First-principles data

MnCo in P-6m2
functional: AM05
calculated Eg: 0.0 eV

hexagonal O4 Si1 Ti1 in P6_3mc, no. 186, biaxially strained by +0.5% in the (0001) plane
functional: GGA-PBEsol
volume: 21 Å^3/atom

hexagonal C3 Si1 in P-6m2, no. 187
functional: r2SCAN+rVV10
volume: 12 Å^3/atom

PbSe in Cmcm
functional: rev-vdW-DF2
energy relative to the rock-salt phase: 45.48 meV per atom

rhombohedral Bi1 Li2 Nb1 O6 in R-3, no. 148, biaxially strained by +1% in the (0001) plane
functional: r²SCAN
calculated Eg (direct): 1.752 eV

trigonal As2 In6 P1 Sb3 in P3m1, no. 156
functional: PET-OMat-S (machine-learned potential)
lowest zone-centre optic mode frequency (negative when imaginary): 22.93 cm-1

monoclinic ordered W0.25Mo0.75S1.25Se0.75 in Cm, no. 8, biaxially strained by +0.75% in the (100) plane
functional: PBE+D3(BJ)
volume: 18 Å^3/atom

trigonal Al2 Er1 Ge2 in P-3m1, no. 164
functional: GGA-PBEsol
magnetic moment per atom: 0.5 μB/atom

Sn7Si5 in P3m1, -3% biaxial strain in the (0001) plane, other dimensions held
functional: GGA-PBE
density of states within about 0.4 eV of the Fermi energy: 0.157 states/eV per atom
direction-averaged in-plane stress σip (positive for tension): -3.824 GPa

hexagonal Ni1 Pt1 in P-6m2, no. 187, uniaxial strain ε = +1.2% along [0001]
functional: GGA-PBEsol
average strain perpendicular to the loading direction: -0.332 %

trigonal Li1 Mn1 O1 S1 in P3m1, no. 156
functional: HSE
remark: doubtful: the run may have ended in a false, metastable or unconverged electronic or spin state
magnetic moment per atom: 0.5 μB/atom

monoclinic Al6 Ti1 W1 in C2/m, no. 12
functional: MS2
remark: doubtful: it includes the strain energy of another functional's geometry
ΔEf: -0.3 eV/atom

orthorhombic LuCrO3
functional: GGA-PBE
remark: not the ground state
highest spin magnetic moment among all atomic sites: 2.361 μ_B
experiment: ordered moment = 2.51 μB (for Cr, 4.2 K)

monoclinic ordered Sn0.5Ge0.5SSe in Pm, no. 6, uniaxial strain ε = +2.4% along [001]
functional: LDA
volume: 22 Å^3/atom

monoclinic Au2 Bi1 S4 Sb1 in Cc, no. 9
functional: GGA-PBE
remark: doubtful
electron band mass: 0.85 mₑ

CaSn2ZnO4 in I4mm, +2% biaxial strain in the (001) plane
functional: PET-OMAD-S+D3(BJ) (machine-learned potential)
volume: 17 Å^3/atom

orthorhombic Nb2 O5 in Pbam, no. 55
functional: CHGNet 0.3.0 (machine-learned potential)
remark: doubtful: it relaxed to a cell whose proportions differ from the given one's by over 8%
volume: 18 Å^3/atom
experiment: Nb2 O5 (C2/c): volume = 11.91 Å³/atom (diffraction)

hexagonal Nb1 P1 in P-6m2, no. 187
functional: PET-OMat-S (machine-learned potential)
ΔEf: -1.0 eV/atom

monoclinic ordered MgGe0.5Si0.5N2 in Pc, no. 7, uniaxial strain ε = +2.25% along [100]
functional: LDA
longest N bond length in the first coordination shell: 2.114 Å
average strain perpendicular to the loading direction: -0.464 %

hexagonal Mg2 O8 Ti3 in P6_3mc, no. 186, in the Mg2Zr3O8 lattice
functional: GGA-PBE
mean nearest-neighbor separation: 2.040 Å
⟨d⟩ from the Ti site to its 6 NNs: 2.061 Å

MnTe in P63/mmc
functional: GGA-PBE
Fermi velocity averaged over the Fermi surface: 3.397 10⁵ m/s
highest spin magnetic moment among all atomic sites: 3.667 μ_B
experiment: ordered moment = 5 μB (NiAs type, for Mn)

orthorhombic ordered Ta0.5Nb0.5P in Pmm2, no. 25, uniaxial strain ε = +2% along [010]
functional: GGA-PBEsol
unit cell dimension a: 3.292 Å
b: 3.382 Å
length of lattice vector c: 11.22 Å
crystallographic density Dx: 8.931 g/cm3
mean nearest-neighbor separation: 2.518 Å
minimum first-shell coordination distance d_min of Nb: 2.513 Å

trigonal Co7 Mg1 O8 in P3m1, no. 156
functional: GGA-PBE
remark: not the ground state
magnetic moment per atom: 1.3 μB/atom

trigonal ordered W0.375Mo0.625N in P3m1, no. 156, pressure: 4 GPa
functional: GGA-PBEsol
density of states within about 0.4 eV of the Fermi energy: 0.368 states/eV per atom